{"compound": "rhombohedral RbBrI6", "space_group": "R-3m", "system": "keeping the KBrI6 lattice", "method": "GGA-PBEsol", "hole effective mass mh* harmonically averaged over directions [m_e]": 1.633}
{"compound": "cubic Tl2CdZnF6", "space_group": "Fm-3m", "method": "HSE06 hybrid DFT", "calculated direct band gap [eV]": 5.254, "hole effective mass mh* harmonically averaged over directions [m_e]": 1.957}
{"compound": "trigonal MnRh3Ga2", "space_group": "P-3m1", "system": "90° spiral magnetic order", "method": "GGA-PBEsol", "net magnetization [Bohr magnetons per atom]": 0.00}
{"compound": "tetragonal Ti4IrAu", "space_group": "P4/mmm", "method": "LAK", "remark": "doubtful: it includes the strain energy of another functional's geometry", "enthalpy of formation [eV per atom]": -0.56}
{"compound": "Mg5SSeTe3", "space_group": "R3m", "method": "HSE06 hybrid DFT", "calculated Eg [eV]": 2.52}
{"compound": "tetragonal RuPtCoAl3", "space_group": "P4mm", "system": "biaxial ε∥ = -1.5%, (001) plane", "method": "r2SCAN meta-GGA", "net magnetization [Bohr magnetons per atom]": 0.06}
{"compound": "rhombohedral Ca2Ir3Si", "space_group": "R-3m", "method": "rSCAN", "remark": "doubtful: it includes the strain energy of another functional's geometry", "enthalpy of formation [eV per atom]": -0.69}
{"compound": "TlGaSSe", "space_group": "P63mc", "system": "+3.6% uniaxial strain along [11-20]", "method": "rev-vdW-DF2", "remark": "doubtful: the gap is so narrow that the bands may be crossed or inverted", "calculated direct band gap [eV]": 0.096}
{"compound": "tetragonal Ce2MnIr4As3", "space_group": "P-4m2", "method": "GGA-PBEsol", "remark": "not the ground state", "mean atomic volume [Å^3/atom]": 17.3}
{"compound": "monoclinic Zr4N3", "space_group": "C2/m", "method": "HSE06 hybrid DFT", "mean atomic volume [Å^3/atom]": 13.7}
{"compound": "B2 TiRu", "space_group": "Pm-3m", "method": "RPA@PBEsol", "remark": "doubtful: it includes the strain energy of another functional's geometry", "enthalpy of formation [eV per atom]": -0.76, "lab value": "formation enthalpy -154 kJ/mol (by calorimetry)"}
{"compound": "orthorhombic ZrV2WN2", "space_group": "Pmma", "method": "HSE06 hybrid DFT", "density of states within about 0.4 eV of the Fermi energy [states/eV per atom]": 0.362}
{"compound": "hexagonal Fe6BSi2", "space_group": "P-62m", "method": "GGA-PBEsol", "elastic constant C13 [GPa]": 167.2, "elastic constant C33 [GPa]": 251.1, "elastic constant C44 [GPa]": 148.7, "largest local spin magnetic moment μ_spin [μB]": 2.169, "Voigt-Reuss-Hill Poisson ratio ν_VRH": 0.302, "isotropic aggregate VP [km/s]": 6.989}
{"compound": "orthorhombic Cu2ZnTiS2Se2", "space_group": "Fmm2", "method": "r2SCAN meta-GGA", "mean atomic volume [Å^3/atom]": 20.3}
{"compound": "monoclinic Cs3RhClF5", "space_group": "Cm", "method": "r2SCAN meta-GGA", "remark": "doubtful", "me* [m_e]": 4.18}
{"compound": "trigonal Ti3Si5C8", "space_group": "P3m1", "method": "r2SCAN meta-GGA", "calculated Eg [eV]": 0.93}
{"compound": "monoclinic C22H18N4O6S2", "space_group": "P2_1/c", "method": "HSE06+D3", "minimum first-shell distance around O [Å]": 1.221, "maximum first-shell O–neighbour separation r_max [Å]": 1.228}
{"compound": "tetragonal Sc3CoAg2", "space_group": "P4/mmm", "method": "MGGAC", "density of states within about 0.2 eV of the Fermi energy [states/eV per atom]": 0.610, "spin polarization near the Fermi level [%]": 12.72, "largest local spin magnetic moment μ_spin [μB]": 1.376}
{"compound": "Zn3Se2S", "space_group": "Pm", "method": "r2SCAN meta-GGA", "calculated direct band gap [eV]": 2.059}
{"compound": "triclinic V2AgO6", "space_group": "P-1", "method": "PET-OMat-S (machine-learned potential)", "mean atomic volume [Å^3/atom]": 14.6}
{"compound": "hexagonal Ba5Ga5Ge", "space_group": "P-6m2", "method": "r2SCAN meta-GGA", "density of states within about 0.4 eV of the Fermi energy [states/eV per atom]": 0.372}
{"compound": "MoMn2B4", "space_group": "Immm", "method": "GGA-PBEsol", "enthalpy of formation [eV per atom]": -0.51}
{"compound": "BaIrPbO6", "space_group": "P312", "method": "optB88-vdW", "density of states within about 0.2 eV of the Fermi energy [states/eV per atom]": 0.740, "spin polarization near the Fermi level [%]": 26.45, "largest local spin magnetic moment μ_spin [μB]": 0.498}
{"compound": "tetragonal FeNi4In5", "space_group": "P4/mmm", "method": "GGA-PBEsol", "density of states within about 0.2 eV of the Fermi energy [states/eV per atom]": 0.666, "largest local spin magnetic moment μ_spin [μB]": 2.180}